Computed values

Q: What does GGA-PBEsol give for MnFeZrGe2 (I-4m2, No. 119) (biaxially strained by +3% in the (110) plane, cell otherwise fixed)?
A: The mean distance to the nearest neighbour is 2.507 Å, the shortest distance from Fe to its first shell of neighbours is 2.402 Å and the longest distance from Fe to its first shell of neighbours is 2.727 Å.

Q: What does r²SCAN give for MnCo4Te6 (R-3, No. 148) ((0001) in-plane biaxial strain of -3%) (remark: not the ground state; doubtful)?
A: The energy relative to the unstrained cell is 10.49 meV/atom and the mean in-plane stress, positive in tension is -3.142 GPa.

Task: estimate the HSE result for AgCuBi2O2Se2 (P-4m2, No. 115).
Answer: lattice constant a 3.952 Å, lattice constant c 9.303 Å, density 8.906 g/cm³ and mean distance to the nearest neighbour 2.494 Å

Task: estimate the r²SCAN result for Fe2SiGe (P21, No. 4) (remark: doubtful).
Answer: energy of formation 0.0 eV/atom

Task: estimate the HSE12s result for TaNb2WC4 (R3m, No. 160).
Answer: volume 11 Å³/atom

Q: What does GGA-PBEsol give for IrPtRh4Ni2Al8 (Imm2, No. 44) (-4.5% strain applied along the [001] axis)?
A: The volume is 13 Å³/atom.

Task: estimate the r²SCAN result for Ga4NPAs2 (Pmm2, No. 25).
Answer: calculated band gap 0.4 eV

Q: What does TM give for Sc5Ga3 (P4/mmm, No. 123)?
A: The density of states within about 0.2 eV of the Fermi level is 0.807 states/eV per atom.

Q: What does MACE-MPA-0 (machine-learned potential) give for TaNbInB (P-3m1, No. 164)?
A: The shear modulus (Hill average) is 71.03 GPa, the Young's modulus (Hill average) is 183.5 GPa, the elastic constant C11 is 240.3 GPa, the elastic constant C12 is 104.0 GPa, the elastic constant C13 is 102.3 GPa and the elastic constant C33 is 226.3 GPa.

Q: What does MACE-MPA-0 (machine-learned potential) give for Rh3NiGa2 (P-3m1, No. 164) (-1% strain applied along the [1-100] axis)?
A: The volume is 13 Å³/atom.

Task: estimate the r²SCAN result for Mg2MoO4 (C2/c, No. 15).
Answer: energy of formation -2.3 eV/atom

Q: What does r²SCAN give for NiAg8In5 (Amm2, No. 38) ((001) in-plane biaxial strain of -0.5%)?
A: The volume is 19 Å³/atom.

Q: What does AM05 give for As2Sb2Se3Te3 (Imm2) (remark: doubtful: it includes the strain energy of another functional's geometry)?
A: The energy of formation is 0.0 eV/atom.

Q: What does PET-OMAD-S (machine-learned potential) give for PbS (Amm2, No. 38) ((001) in-plane biaxial strain of +1.5%) (remark: doubtful: it relaxed to a cell whose proportions differ from the given one's by over 8%)?
A: The volume is 29 Å³/atom.
Experimentally, unstrained PbS (Fm-3m) has a volume of 25.86 Å³/atom (120 K, diffraction).

Q: What does MACE-MPA-0 (machine-learned potential) give for BaSrGeAs2 (P21, No. 4) ((001) in-plane biaxial strain of +1.5%)?
A: The volume is 31 Å³/atom.

Q: What does PET-MAD-S 1.6 (machine-learned potential) give for MgRuIn (Amm2, No. 38) (remark: without LO-TO splitting)?
A: The top optical phonon is 327 cm-1.